* La3Pd2Cu3 in P-62m, #189, (11-21) face: r2SCAN surface energy 0.83 J m-2
* Cs6OBr4 in R-3c, #167: TDDFT on the F centre (PBE0, in an embedded cluster) band-averaged optical absorption energy of the F centre calculated with TD-DFT 1.73 eV, lowest F-center absorption energy (TDDFT) 1.56 eV, F-centre absorption band splitting by time-dependent density functional theory 0.41 eV
* 1T-hafnium disulfide in P-3m1, #164, neutral vacancy on the sulfur sublattice (V_S): r²SCAN+rVV10 vacancy-induced change in total magnetic moment 0.00 μ_B
* AuAlSe2 in P42/m, #84: HSE06 calculated band gap 3.40 eV
* beta-InGaO3: the study of doping limits (r²SCAN, against HSE06's band edges) E_F − E_V at the p-type doping limit 0.85 eV
* hexagonal lanthanum oxysulfide: HSE06 calculated band gap 4.10 eV
* BaIn2Te4 in I422, #97: r²SCAN+rVV10 calculated density 5.57 g/cm³, E_compound − E_competing phases 12 meV/atom, E_coh 3.45 eV atom⁻¹
* La11ScAu12Bi16 in P-4, #81: PBEsol K_0 75 GPa
* CsCu2TaSe4 in Ama2: derived from HSE06, and from the study of doping limits (r²SCAN+rVV10, against HSE06's band edges) energy difference between the n-type and p-type doping limits 2.21 eV
* Ta2Fe3Ge in P63/mmc, #194: r2SCAN volume 13.6 A^3/atom
* Ca3Pt2Zn2P4 in P-3m1, #164: r2SCAN ΔH_f -1.07 eV atom⁻¹
* trigonal Cr5S6: r2SCAN volume 16.6 A^3/atom [experimental value: volume 16.21 Å³/atom (diffraction)]
* Sr2Hf3O8 in C2/m, #12: HSE06 ΔH_f -3.46 eV atom⁻¹
* ordered ZnSe0.75S0.25 in I-42m, #121, (001) face: r2SCAN surface energy 0.63 J m-2
* Ca2Ni7AlP3 in I-4m2, #119: r2SCAN G-modulus 62 GPa, E 162 GPa
* LiSr2NiN2 in Pmmm, #47: r2SCAN calculated density 4.27 g/cm³, E_compound − E_competing phases -3 meV/atom